{"formula": "wurtzite BAs", "sg": "P63mc", "xc": "DFT (PBE)", "calculated density [g cm⁻³]": 5.103, "average nearest-neighbor distance [Å]": 2.080, "lattice constant a [Å]": 3.389, "lattice parameter c [Å]": 5.609, "average distance from the As site to its 4 nearest neighbors [Å]": 2.085, "experiment": "BAs (zincblende, F-43m): density 5.22 g/cm³ (300 K)"}
{"formula": "CdMg2Se6Zn3", "sg": "P3m1", "case": "under biaxial strain of +1% in the (11-20) plane", "xc": "AM05", "calculated E_gap [eV]": 1.0}
{"formula": "TaMoP2Cl2", "sg": "P-6m2", "case": "at 1 GPa", "xc": "PBE+D3(BJ)", "relative volume change [%]": -1.558}
{"formula": "Zr10MnSnAs4", "sg": "I422", "xc": "DFT (PBE)", "V/N [Å³ per atom]": 20}
{"formula": "Au2Pb", "sg": "Fd-3m", "case": "under biaxial strain of +3.6% in the (110) plane", "xc": "DFT (PBEsol)", "lowest optical-branch frequency at the BZ center (negative for an imaginary mode) [cm^-1]": -27.93}
{"formula": "AgCl2Li", "sg": "R-3m", "xc": "HSE06@PBE", "calculated lowest direct band-gap energy E_dir [eV]": 4.595}
{"formula": "La2ZnTiO6", "sg": "R-3", "case": "-2% biaxial strain in the (0001) plane", "xc": "DFT (PBEsol)", "harmonic mean of the directional hole effective masses [mₑ]": 0.836, "E_strained − E_unstrained [meV atom⁻¹]": 10.82, "average in-plane stress (tensile positive) [GPa]": -6.998}
{"formula": "GaB3P4", "sg": "P-43m", "xc": "PBE+D3(BJ)", "remark": "doubtful: the gap is so narrow that the bands may be inverted", "electron band mass [mₑ]": 0.23}
{"formula": "β-CSi", "xc": "DFT-LDA", "electron band mass [mₑ]": 0.29, "experiment": "electron mass 0.345 m_e (cubic, average mass at X valley)"}
{"formula": "Bi2Te2O", "case": "sheet", "xc": "HSE06@PBE", "calculated lowest direct band-gap energy E_dir [eV]": 1.828}
{"formula": "CaCuS2", "sg": "P4/mmm", "xc": "DFT (PBEsol)", "remark": "doubtful", "average DOS within approximately ±0.2 eV of the Fermi level [states/eV per atom]": 0.253, "average Fermi velocity [10⁵ m/s]": 7.131}
{"formula": "HfSi6W2", "sg": "C222", "xc": "PET-OMAD-S (machine-learned potential)", "Voigt–Reuss–Hill shear modulus [GPa]": 124.2, "polycrystalline Young's modulus (Hill) [GPa]": 304.8, "Hill-averaged Poisson ratio": 0.227, "longitudinal sound speed in the polycrystalline material [km s⁻¹]": 6.119, "polycrystalline transverse sound velocity [km s⁻¹]": 3.638, "Debye temperature (elastic) [K]": 497.0}
{"formula": "Br3Cl3Cs2Cu2", "sg": "Cm", "xc": "SCAN", "magnetic moment [Bohr magnetons per atom]": 0.2}
{"formula": "CoPd", "sg": "Pm", "case": "+6.75% shear strain between [001] and [010]", "xc": "DFT (PBEsol)", "calculated E_gap [eV]": 0.0, "experiment": "unstrained Pd0.5Co0.5 (alloy): band gap 0 eV (metallic, no gap)"}
{"formula": "Li6Sn5Al", "sg": "P3m1", "xc": "DFT (PBE)", "average DOS within approximately ±0.4 eV of the Fermi level [states/eV per atom]": 0.349}
{"formula": "CaMn2PAs", "sg": "I4mm", "xc": "DFT-LDA", "remark": "doubtful: it includes the strain energy of another functional's geometry", "E_form [eV atom⁻¹]": -0.7}
{"formula": "Cu2S2Sr", "sg": "I4/mmm", "xc": "PET-OMat-S (machine-learned potential)", "lowest optical-branch frequency at the BZ center (negative for an imaginary mode) [cm^-1]": 77.92}
{"formula": "Mo3RuSi8", "sg": "Cmmm", "xc": "DFT (PBE)", "average DOS within approximately ±0.4 eV of the Fermi level [states/eV per atom]": 0.350}
{"formula": "ordered SnS0.5Te0.5", "sg": "Pm", "case": "under biaxial strain of -1.5% in the (010) plane", "xc": "DFT (PBE)", "V/N [Å³ per atom]": 31}
{"formula": "IrNi2PdSi4", "sg": "Pm", "xc": "DFT-LDA", "average DOS within approximately ±0.2 eV of the Fermi level [states/eV per atom]": 0.242}
{"formula": "NbO3Sr", "sg": "P4/mbm", "xc": "DFT-LDA", "average DOS within approximately ±0.2 eV of the Fermi level [states/eV per atom]": 0.244}
{"formula": "ordered In0.5Ga0.5P", "sg": "Pmn2_1", "case": "(001) biaxial strain, ε∥ = -2.25%, ε⊥ = 0", "xc": "GFN1-xTB (tight binding)", "E_strained − E_unstrained [meV atom⁻¹]": 12.89, "average in-plane stress (tensile positive) [GPa]": -4.020}
{"formula": "SbTe", "sg": "Fm-3m", "case": "started as rocksalt", "xc": "PBE+D3(BJ)", "V/N [Å³ per atom]": 30}
{"formula": "SSeV", "sg": "P-6m2", "case": "in the unit cell of MoSSe", "xc": "DFT-LDA", "average DOS within approximately ±0.2 eV of the Fermi level [states/eV per atom]": 0.839, "spin polarisation in the vicinity of the Fermi level [%]": -10.33, "highest spin moment of any atom [Bohr magnetons]": 0.506}
{"formula": "Al3La2Pb", "sg": "Pmm2", "xc": "DFT (PBEsol)", "lattice constant a [Å]": 4.347, "b [Å]": 4.517, "lattice parameter c [Å]": 7.847, "calculated density [g cm⁻³]": 6.099, "average nearest-neighbor distance [Å]": 2.819}
{"formula": "B2 RuAl", "sg": "Pm-3m", "case": "+1.2% biaxial strain in the (001) plane", "xc": "DFT-LDA", "average DOS within approximately ±0.2 eV of the Fermi level [states/eV per atom]": 0.795, "average Fermi velocity [10⁵ m/s]": 5.551}
{"formula": "Nb", "sg": "Im-3m", "xc": "optB88-vdW", "V/N [Å³ per atom]": 18, "experiment": "volume 18.56 Å³/atom (diffraction)"}
{"formula": "Pt2S2Se4Ti", "case": "2D form, uniaxial strain of -1% parallel to the shortest primitive vector", "xc": "DFT (PBEsol)", "harmonic mean of the directional hole effective masses [mₑ]": 0.302, "E_strained − E_unstrained [meV atom⁻¹]": 0.862, "uniaxial stress (tension positive) [N/m]": -0.716}
{"formula": "BaHfO6SrTi", "sg": "F-43m", "xc": "DFT (PBE)", "V/N [Å³ per atom]": 14}
{"formula": "L10 MnGa", "sg": "P4/mmm", "xc": "DFT-LDA", "magnetic moment [Bohr magnetons per atom]": 1.1}
{"formula": "CdMn4O8V", "sg": "C2", "xc": "PBE+U", "E_form [eV atom⁻¹]": -2.0}
{"formula": "Sn4S7Se", "sg": "Cm", "case": "+3% biaxial strain in the (100) plane", "xc": "PBE+D3(BJ)", "calculated E_gap [eV]": 0.8}